Simulation summary

At the r2SCAN level, V2Ni (P42/mnm) shows a mean atomic volume of 12.2 Å3/atom.
According to r2SCAN, Mn6AlSi (C2/m) has a mean atomic volume of 13.3 Å3/atom.
According to r2SCAN, Ag2InGaO4 (C2/m) has a mean atomic volume of 13.3 Å3/atom.
According to HSE06, Ra2Sn (Pnma) has a mean atomic volume of 48.7 Å3/atom.
According to r2SCAN, K4BeP2 (R-3m) has a mean atomic volume of 32.2 Å3/atom. Measurements on it find a volume of 32.36 Å³/atom (diffraction).
At the optB86b-vdW level, Ag4SnSe5 (I4/m) shows a mean atomic volume of 21.5 Å3/atom.
At the r2SCAN level, Li2Ca2Cu15 (R-3m) shows a mean atomic volume of 13.7 Å3/atom.
According to r²SCAN+U, CeMnTeO6 (P-31c) has a mean atomic volume of 13.1 Å3/atom.
According to r2SCAN, SrGaP (Cmcm) has a mean atomic volume of 24.7 Å3/atom.
According to r²SCAN+rVV10, In2AlP3 (I-4m2) has a mean atomic volume of 23.6 Å3/atom.
According to r²SCAN+rVV10, Na2Mg3F8 (C2/m) has a mean atomic volume of 12.2 Å3/atom.
According to r2SCAN, Zr2Al4C5 (R-3m) has a mean atomic volume of 12.0 Å3/atom. Experiment gives Zr2Al4C5 (R3m) a volume of 11.86 Å³/atom (diffraction).